| Crystal | Symmetry | System | Functional | Remark | Result | experiment |
|---|---|---|---|---|---|---|
| YAgSe2 | P-421m | - | TASK | - | average electron effective mass 0.40 m_e | - |
| B2 O6 Pb1 Sn1 | R$\bar{3}$ | +3% uniaxial strain along [0001], other dimensions held | optPBE-vdW | - | energy relative to the unstrained structure 3.281 meV atom⁻¹; uniaxial stress σ (positive in tension) 3.155 GPa | - |
| Ge1 O6 Pb3 | R$\bar{3}$ | on the lattice of Pb3SnO6 | PBEsol | without LO-TO splitting | highest Γ-point phonon frequency 535 1/cm | - |
| ordered ScCuSTe$_{0.5}$Se$_{0.5}$ | Cm | - | HSE06 | - | formation energy from the elements -1.32 eV/atom | - |
| Na1 Nb1 O4 Rb2 | I$\bar{4}$2m | - | TM | doubtful | m$_h$* (harmonic average over directions) 2.959 m_e | - |
| ScAlN2 | Pmc21 | -0.75% uniaxial strain along [010] | LDA | - | calculated minimum vertical band gap 2.341 eV | - |
| O4 Sn1 Sr2 | Cmce | -3% biaxial strain in the (100) plane, other dimensions held | DD-RSH-CAM | - | calculated minimum vertical band gap 7.070 eV | unstrained O4 Sn1 Sr2 (Cmce): optical gap 4.6 eV (roughly, at an unstated temperature, by optical absorption) |
| KCaAs | P4/nmm | - | SevenNet-l3i5 (machine-learned potential) | without LO-TO splitting | highest Γ-point phonon frequency 195 1/cm | - |
| spinel Si$_3$N$_4$ | - | - | r2SCAN | - | static k value 12.0 | Si3N4 (phase not stated): static permittivity 7 (microwave) |
| O2 Si1 | Ibam | -3.6% uniaxial strain along [100] | r2SCAN+D4 | - | mean clamped-ion dielectric constant 2.398; polarization-averaged long-wavelength refractive index 1.549 | unstrained O2 Si1 (amorphous, fused quartz): refractive index 1.46 (visible); unstrained O2 Si1 (α-quartz, P3121): electronic permittivity 2.4 |
| RbKZn2As2 | P-3m1 | - | PET-OMat-S (machine-learned potential) | - | Voigt–Reuss–Hill shear modulus 22.49 GPa; VRH Young's modulus 53.83 GPa; elastic tensor component C$_{11}$ 91.69 GPa; elastic tensor component C$_{12}$ 19.47 GPa; elastic tensor component C$_{13}$ 6.97 GPa; elastic tensor component C$_{33}$ 40.70 GPa | - |
| Gd3 O1 Sc1 | Pm$\bar{3}$m | +2.4% biaxial strain in the (001) plane | rMS-RPBEl | not the ground state | net spin moment 4.46 μB/atom | - |